Computed values

1. zinc-blende aluminum nitride: r2SCAN meta-GGA cell volume per atom 10 Å^3/atom [measured: AlN (P63mc): volume = 10.43 Å³/atom (diffraction)]
2. Pb2HgH6 in No. 139: rev-vdW-DF2 E_form 0.5 eV per atom
3. MnFe2Pt in P3m1, on the lattice of MnFe2Co: DFT-LDA (remark: doubtful) DOS within ~0.2 eV of E_F 0.990 states/eV per atom, mean magnitude of the group velocity on the Fermi surface 3.538 10⁵ m/s
4. K2HgF2Cl2 in No. 139: PET-MAD-S 1.6 (machine-learned potential) (remark: without LO-TO splitting) maximum zone-center phonon frequency (no LO-TO splitting) 418 cm^-1
5. 2H-silicon carbide in No. 186, initialized in the wurtzite phase: PW91 computed minimum direct energy gap 3.934 eV [measured: SiC (cubic, F-43m): smallest direct gap = 6.0 eV (300 K)]
6. MoAl2 in No. 139: revPBE DOS within ~0.2 eV of E_F 0.956 states/eV per atom, mean magnitude of the group velocity on the Fermi surface 2.988 10⁵ m/s
7. InGa3As2Sb2 in Cmm2, -1% biaxial strain in the (001) plane: PBE+D3 computed band gap 0.0 eV
8. ordered Ba0.5Ca0.5HfO3 in No. 123: GGA-PBEsol (remark: doubtful) directionally averaged hole effective mass (harmonic mean) 1.196 m₀
9. W4AlN5 in No. 87, under 3 GPa pressure: r2SCAN meta-GGA (remark: doubtful) DOS within ~0.2 eV of E_F 0.192 states/eV per atom
10. ordered TiSi0.5Ge1.5 in No. 5: SCAN DOS within ~0.2 eV of E_F 0.343 states/eV per atom
11. KLi2AuO2 in P1: r2SCAN meta-GGA (remark: doubtful: it includes the strain energy of another functional's geometry) total energy with respect to the I4mm-ordered phase 44.63 meV per atom
12. CsCl-type ScAl, -1% equibiaxial strain in (001): MACE-MPA-0 (machine-learned potential) E(ε) − E(0) 1.397 meV per atom, mean biaxial stress (tension positive) -1.132 GPa
13. B2 YRh in Pm-3m: PET-OMAD-S (machine-learned potential) (remark: without LO-TO splitting) maximum zone-center phonon frequency (no LO-TO splitting) 148 cm^-1
14. TiMoAl in No. 216: GGA-PBEsol DOS within ~0.2 eV of E_F 1.406 states/eV per atom, mean magnitude of the group velocity on the Fermi surface 2.306 10⁵ m/s
15. GaAlAs2 in R3m, -1.6% biaxial strain in the (0001) plane: GGA-PBEsol (remark: doubtful) static dielectric constant κ 13
16. Mg3Bi2S2Cl8 in C2/m: r2SCAN+rVV10 cell volume per atom 24 Å^3/atom
17. GaIn2BN4 in No. 25: rev-vdW-DF2 cell volume per atom 15 Å^3/atom
18. MnRh3B2C2 in P-6m2: DFT-LDA cell parameter a 3.170 angstrom, lattice constant c 8.536 angstrom, density ρ 9.146 g cm⁻³, ⟨d_NN⟩ 1.968 angstrom
19. Al5InP6 in No. 157: GGA-PBEsol incompressibility 83 GPa
20. ordered CdSe0.5Te0.5 in No. 156: GGA-PBE Hill-averaged shear modulus G_H 13.50 GPa, polycrystalline Young's modulus (Hill) 36.34 GPa, stiffness matrix element C11 58.37 GPa, stiffness matrix element C12 32.10 GPa, stiffness matrix element C13 26.54 GPa
21. Hg6S2Se3Te in No. 156: GGA-PBEsol (remark: doubtful: it includes the strain energy of another functional's geometry) E_form -0.2 eV per atom
22. PbCo2ZrO6 in No. 123: SevenNet-0 (machine-learned potential) lowest zone-center optical phonon frequency (negative if imaginary) -222.1 cm^-1
23. K2TlRuF6 in Fm-3m: GGA-PBE computed band gap 0.0 eV
24. Cu3O4 in No. 141: GGA-PBEsol cell volume per atom 10 Å^3/atom
25. Hf2Si4C3Ge3 in P3m1: rev-vdW-DF2 DOS within ~0.4 eV of E_F 0.419 states/eV per atom
26. willemite-II Si3N4 in I-43d, +2.25% shear strain between [001] and [110]: GFN1-xTB (tight binding) E(ε) − E(0) 2.150 meV per atom, shear component of the stress tensor 2.946 GPa
27. CaAl2 in No. 191, initial symmetry P6/mmm: vdW-DF-cx θ_D from the mean sound velocity 496.6 K
28. Sr2ZrSnO6 in No. 123: GGA-PBEsol cell volume per atom 14 Å^3/atom
29. MnFeF4 in Cmmm: r2SCAN meta-GGA magnetization M 0.2 μB/atom
30. Ga3SeS2 in No. 12, +1.6% equibiaxial strain in (010): PBE+D3(BJ) cell volume per atom 23 Å^3/atom
31. TiSiC2 in P3m1: PET-OMat-S (machine-learned potential) cell volume per atom 12 Å^3/atom
32. Sr2TiMoO6 in I4/m, -4.5% uniaxial strain along [100]: GGA-PBE (remark: doubtful) maximum local spin moment 0.000 μB